DFT results

| Compound | Symmetry | System | observed | Theory | Remark | Result |
|---|---|---|---|---|---|---|
| ScS | P63/mmc | - | ScS (Fm-3m): volume = 17.23 Å³/atom (diffraction) | DFT (r2SCAN) | - | average volume per atom 18.1 Å3/atom |
| ordered Cd0.875Zn0.125Te | P3m1 | - | - | DFT (PBEsol) | doubtful | mean clamped-ion dielectric constant 8.730; orientation-averaged phonon thermal conductivity at 300 K 3.669 W/mK; 300 K lattice thermal conductivity (LTC) transverse to the c axis 3.716 W/mK; lattice contribution to the c-axis thermal conductivity at 300 K 3.575 W/mK; direction-averaged lattice contribution to the thermal conductivity at 300 K with every element isotopically pure 3.713 W/mK; n_avg (long-wavelength limit, mean over directions) 2.955 |
| ordered Ga0.625Al0.375P | R3m | - | - | PET-OMAD-S (machine-learned potential) | - | Hill-averaged shear modulus GH 44.05 GPa; aggregate Young's modulus Y (VRH) 111.7 GPa; second-order elastic constant C11 147.2 GPa; second-order elastic constant C12 50.54 GPa; second-order elastic constant C13 41.75 GPa; second-order elastic constant C33 157.2 GPa |
| GaInScY | P4mm | - | - | vdW-DF3-opt2 | - | D(E) averaged from about 0.2 eV below to about 0.2 eV above EF 0.556 states/eV per atom; avg. Fermi velocity vF 3.686 10⁵ m/s |
| K2NaZnF6 | I4/m | - | - | MS-PBEl | doubtful: the average over energy may be far from the value at the Fermi level itself, and can even change the other way | D(E) averaged from about 0.2 eV below to about 0.2 eV above EF 0.870 states/eV per atom |
| MoPt8 | I4/mmm | - | - | EAM (force field) | - | average volume per atom 15.1 Å3/atom |
| AuGe3Sr | I4mm | - | - | DFT (r2SCAN) | - | D_calc 7.698 g/cm³; mean NN distance 2.742 Å; unit-cell edge length a 4.598 Å; unit-cell parameter c 10.26 Å; mean distance between the Ge site and its first-shell neighbors 2.639 Å |
| ordered GaSb0.125P0.875 | F-43m | - | - | hybrid DFT (HSE06) | doubtful: it includes the strain energy of another functional's geometry | GaP–GaSb mixing energy (F-43m endmembers as reference) 43.42 meV per atom |
| CHf2N2Ta | I4/mmm | - | - | DFT (r2SCAN) | - | phonon-limited basal-plane resistivity at 300 K 16.18 micro-ohm cm; c-axis resistivity due to electron-phonon scattering at 300 K 56.78 micro-ohm cm; e-ph coupling constant 0.780; mean free path of electrons at 300 K 4.418 nm |
| AgSbF6 | R-3 | at 3 GPa | - | DFT (r2SCAN) | - | wavenumber of the lowest-lying optical phonon at the Brillouin zone centre (negative if imaginary) 84.77 1/cm; mean clamped-ion dielectric constant 2.406; n_avg (long-wavelength limit, mean over directions) 1.551 |
| Br2Sn | C2/m | P = 2 GPa | Br2Sn (Pnma) at ambient pressure: band gap = 3.4 eV (powder, 300 K, diffuse reflectance) | rVV10 | - | theoretical min. direct gap 1.726 eV |
| Al5PtRu4 | P4/mmm | with the lattice vectors of Co4PtAl5 | - | DFT-LDA | - | D(E) averaged from about 0.2 eV below to about 0.2 eV above EF 0.501 states/eV per atom |